SCAN gives α-SrTa2O6 an E_form of -3.27 eV/atom.
revPBE+D3 gives β-CdP2 (P43212, No. 96) a low-frequency dielectric constant of 11.3.
PBE0 gives Cu3Au-type Pd3Sn an E_form of -0.67 eV/atom.
HSEsol gives delta-AlO(OH) (Pmn21, No. 31) a calculated lowest direct bandgap of 8.10 eV.
r2SCAN predicts that RhGe (Pnma, No. 62) has a lattice parameter a of 5.665 Å, a b lattice parameter of 3.314 Å and a lattice constant c of 6.435 Å. In experiments on RhGe (Pnma), a = 5.704, b = 3.215, c = 6.504 Å (orthorhombic MnP-type, Pnma setting, single crystal X-ray diffraction, on the paper's own axes).
PBE predicts that Zr2Ga (I4/mcm, No. 140) has an average volume per atom of 20.5 A^3/atom. In the lab, it shows a volume of 20.39 Å³/atom (diffraction).
r2SCAN predicts that celestite (SrSO4) (remark: of the electrons alone, at long wavelengths) has a double refraction of 0.0115. When it is measured, the size of the birefringence is 0.009 (celestine, at 589 nm, gamma minus alpha).
r2SCAN+D4 gives Ba3Tb2P4S16 (Pbcn, No. 60) an average volume per atom of 24.9 A^3/atom. As measured, Ba3Tb2P4S16 (Pbcn) has a volume of 24.74 Å³/atom (293 K, diffraction).